A (11-20) slab of ScHf$_2$NbCo$_8$ (space group R3m) (spin-restricted) was studied in PBEsol, where its work function equals 4.32 eV.

A (10-12) slab of ScTi$_2$N$_3$ (space group P-3m1) was studied in r2SCAN, where its work function equals 2.48 eV.

A (103) slab of Ag$_4$Zn$_3$ (space group I4/mmm) was studied in r2SCAN, where its γ$_{surf}$ equals 1.07 J/m².

A (10-17) slab of Hf$_3$Ti$_2$Al$_3$ (space group R-3m) was studied in r2SCAN, where its γ$_{surf}$ equals 2.06 J/m².

Within GW (G0W0 from r2SCAN), NaYS$_2$ (space group R-3m) (start: r²SCAN) is found to have a calculated electronic band gap of 3.98 eV. Measurements on NaYS2 (R-3m) find a band gap of 4.01 eV (doped, band edge in photoluminescence excitation).

Within r2SCAN, In$_2$AsSe (space group P4/mmm) is found to have an atomic volume of 23.7 A^3/atom.

Within r2SCAN, Fe$_6$CoAl (space group P4/mmm) is found to have a maximum magnetic moment on an individual atom of 2.81 μ_B, a μ$_{0M}$ of 2.15 T, a Fermi-level spin polarization magnitude of 22 % and an energy of the lowest non-ferromagnetic order relative to the ferromagnetic state of 202 meV per magnetic atom.

Within HSE06, BaSr2UN4 (space group Fmm2) (temperature: 300) is found to have a phonon thermal conductivity along c at 300 K from Boltzmann transport calculations with the HSE06 hybrid functional of 3.04 W m-1 K-1.

ZnTe (space group F-43m) (temperature: 900, bands: hse06, carriers: electrons, doping: 19) was studied in strained cells' stresses (r2SCAN+rVV10), where its longitudinal modulus used as AMSET input equals 86 GPa.

Zn$_2$Ge$_3$O$_8$ (space group P4$_3$32) was studied in r2SCAN, where its ε$_∞$ equals 3.69, its lowest optical phonon frequency at Γ equals 113 cm^-1 and its maximum zone-center phonon frequency with LO-TO splitting equals 778 cm^-1.

Within G0W0 from r2SCAN, before the exciton, Bi2Ga4O9 (space group Pbam) is found to have a calculated G₀W₀ quasiparticle gap (excitonic effects neglected) of 4.82 eV.

Within r2SCAN+U, monoclinic Fe$_2$(SO$_4$)$_3$ is found to have an atomic volume of 12.3 A^3/atom. Experiment gives Fe2(SO4)3 (P21/c) a volume of 11.60 Å³/atom (diffraction).